1. NiFe2P2O8 (space group P21/c, monoclinic): r2SCAN+U (remark: without LO-TO splitting) highest-frequency Γ mode without LO–TO splitting 1132 cm⁻¹
2. TlPTeO5 (space group P-1, triclinic): r²SCAN (remark: without LO-TO splitting) highest-frequency Γ mode without LO–TO splitting 1119 cm⁻¹
3. La2O(CN2)2 (space group C2/c): r²SCAN (remark: without LO-TO splitting) highest-frequency Γ mode without LO–TO splitting 2047 cm⁻¹
4. fergusonite LuNbO4 (space group C2/c): r²SCAN (remark: without LO-TO splitting) highest-frequency Γ mode without LO–TO splitting 812 cm⁻¹
5. Mn3B7O13Cl (space group F-43c): r2SCAN+U (remark: has imaginary modes; without LO-TO splitting) highest-frequency Γ mode without LO–TO splitting 1243 cm⁻¹
6. TaMgLaSrO6 (space group Pc, monoclinic): r²SCAN (remark: without LO-TO splitting) highest-frequency Γ mode without LO–TO splitting 783 cm⁻¹
7. Li2SrSiO4 (space group P3121): r²SCAN (remark: without LO-TO splitting) highest-frequency Γ mode without LO–TO splitting 965 cm⁻¹
8. primitive-mixed CuAu copper zinc tin sulphide: r²SCAN (remark: without LO-TO splitting) highest-frequency Γ mode without LO–TO splitting 328 cm⁻¹ [measured: Cu2ZnSnS4 (I-4): highest zone-centre phonon = 352 cm⁻¹ (single crystal, polarised Raman scattering)]
9. Zn2AgF5 (space group Cmcm, orthorhombic): r²SCAN (remark: without LO-TO splitting) highest-frequency Γ mode without LO–TO splitting 469 cm⁻¹
10. K3B3O4(OH)4·2H2O (space group Cmc21, orthorhombic): r²SCAN (remark: without LO-TO splitting) highest-frequency Γ mode without LO–TO splitting 3504 cm⁻¹
11. SrGe2S5 (space group Fd-3m, cubic): r2SCAN+rVV10 (remark: has imaginary modes; without LO-TO splitting) highest-frequency Γ mode without LO–TO splitting 479 cm⁻¹
12. LiIn(IO3)4 (space group P-1): r2SCAN+rVV10 (remark: without LO-TO splitting) highest-frequency Γ mode without LO–TO splitting 832 cm⁻¹
13. NiMoP8 (space group P-31c, trigonal): r²SCAN (remark: without LO-TO splitting) highest-frequency Γ mode without LO–TO splitting 453 cm⁻¹
14. GdTaO4 (gadolinium orthotantalate) (space group P2/c, monoclinic): r²SCAN (remark: without LO-TO splitting) highest-frequency Γ mode without LO–TO splitting 808 cm⁻¹
15. RhInZnO4 (space group Imma, orthorhombic): r²SCAN (remark: without LO-TO splitting) highest-frequency Γ mode without LO–TO splitting 622 cm⁻¹
16. BaMnV2O8 (space group C2/m): r2SCAN+U (remark: without LO-TO splitting) highest-frequency Γ mode without LO–TO splitting 953 cm⁻¹